| crystal | symmetry | theory | enthalpy of formation [eV atom⁻¹] | measured |
|---|---|---|---|---|
| Ag₃AuBi₃Cr₁₆NaO₅₆ | I4, #79 | r²SCAN | -1.58 | - |
| Br₂Po₂Sr₃ | R3̄m, #166 | r2SCAN+rVV10 | -2.01 | - |
| AlCuPd₂ | I4/mmm, #139 | r²SCAN | -0.64 | - |
| Br₃Cd₂Cl₇Tl₆ | Pm, #6 | r2SCAN+rVV10 | -1.19 | - |
| Na₂PbS₂ | P3̄m1, #164 | r²SCAN | -1.02 | - |
| BCa₃O₃P | P6₃/mmc, #194 | r²SCAN | -2.60 | - |
| La7Ni8InO16(O2)8 | P1 | r2SCAN+U | -1.76 | - |
| CdSnP2 | R3m | r2SCAN+rVV10 | -0.08 | CdSnP2 (I-42d): formation enthalpy = -89.8 kJ/mol |
| TiO2 | P21/m | r²SCAN | -3.21 | TiO2 (P42/mnm): formation enthalpy = -943.9 kJ/mol (298 K, CODATA review of thermochemical data) |
| Nd2Se3 | Pnma | HSE06+D3 | -2.25 | Nd2Se3 (I-43d): formation enthalpy = -225 kcal/mol (298 K) |
| C₄Ta₄W | P4/nmm, #129 | r²SCAN | -0.61 | - |
| Zn9Al4Sb4Se9 | I-4 | r²SCAN | -0.64 | - |